First-principles data

Compound; Symmetry; Case; Theory; Remark; Result; lab value
monoclinic Ca2(O2)F2; C2/m; -; BSE on r²SCAN; -; "oxygen K-edge XANES linear dichroic signal 15.85 Mb; E_CBM − E_peak for the first O K-edge XANES peak (BSE) 4.9 eV"; -
La3Mg2Sb3O14; R-3m; -; r2SCAN; -; mean atomic volume 13.1 A^3/atom; -
cinnabar-type HgSe; P3221; -; DD-RSH-CAM with spin-orbit coupling; -; calculated band gap 1.51 eV; HgSe (F-43m): band gap = 0.0 eV (zero-gap material)
rutile-type BeF2; P42/mnm; -; r2SCAN; -; mean atomic volume 7.5 A^3/atom; BeF2 (P6222): volume = 12.43 Å³/atom (diffraction)
beta-uranium disilicide; P6/mmm; -; r²SCAN, for the best-conducting or the mean polarisation; above a zero of ε1 at 0.88 eV that is too damped to count; lowest plasmon energy ħω_p (highest-conductivity or averaged polarization) 16.60 eV; -
Li5MgHf18N24; P-3m1; (10-12) surface; PBEsol; -; γ_surf 1.54 J m-2; -
hexagonal GeSb2Te; P63mc; -; r²SCAN+rVV10; -; mean atomic volume 30.3 A^3/atom; -
trigonal NaCr(SeO3)2; P3; -; r²SCAN+U; -; "maximum longitudinal piezoelectric stress coefficient 0.63 C m⁻²; d33,max 8.1 pC/N; largest shear component of the piezoelectric tensor dij 15.5 pC/N; hydrostatic charge constant (dh) 8.7 pC/N; minimum principal strain per unit electric field along the polar axis 2.1 pC/N; highest e31,f of a substrate-clamped film 0.28 C m⁻²"; -
HfSeS2; P21/m; -; r²SCAN+rVV10; -; formation enthalpy -1.34 eV atom⁻¹; -
orthorhombic Bi3IrO7; Cmcm; -; r²SCAN, for the best-conducting or the mean polarisation; above a zero of ε1 at 1.24 eV that is too damped to count; lowest plasmon energy ħω_p (highest-conductivity or averaged polarization) 9.91 eV; -
tetragonal LiCuO2; I4/m; temperature: 300; r²SCAN+U; -; "largest eigenvalue of κ_lat (r2SCAN+U, phonon BTE, T = 300 K) 83.80 W/(m K); directionally averaged isotopically pure lattice thermal conductivity κ_lat at 300 K from the Boltzmann transport equation with r²SCAN+U 31.46 W/(m K); four-phonon contribution to the total scattering rate of heat-carrying phonons at 300 K (BTE, r2SCAN+U) 9.5 %; MFP above which phonons contribute half of κL at 300 K from the Boltzmann transport equation with r²SCAN+U 54.6 nm; κL along a at 300 K (BTE, r2SCAN+U) 4.53 W/(m K); lattice contribution to the thermal conductivity along b at 300 K (Peierls–Boltzmann equation, r2SCAN with a Hubbard U correction) 4.53 W/(m K)"; -
AlZr6N8; Fm-3m; -; r²SCAN, for the best-conducting or the mean polarisation; -; lowest plasmon energy ħω_p (highest-conductivity or averaged polarization) 1.94 eV; -
wurtzite GeSi; P63mc; carriers: holes; PBEsol, with HSE06's band energies; -; "acoustic-phonon contribution to the hole resistivity, to the nearest 5% 30 %; hole density-of-states effective mass (HSE06 bands) 0.28 m_0"; -
LiCuSi; Pnma; wavelength: 532, thickness: 10; PBEsol; -; variation of reflectance R with polarisation at 532 nm 12 points; -
delafossite copper(I) aluminate; R-3m; temperature: 300; r²SCAN+U; -; "directionally averaged isotopically pure lattice thermal conductivity κ_lat at 300 K from the Boltzmann transport equation with r²SCAN+U 61.36 W/(m K); four-phonon contribution to the total scattering rate of heat-carrying phonons at 300 K (BTE, r2SCAN+U) 10.3 %; MFP above which phonons contribute half of κL at 300 K from the Boltzmann transport equation with r²SCAN+U 69.1 nm"; -
monoclinic Na2CuAl3Se6; C2/c; -; r2SCAN; -; net spin moment 0.00 μB/atom; -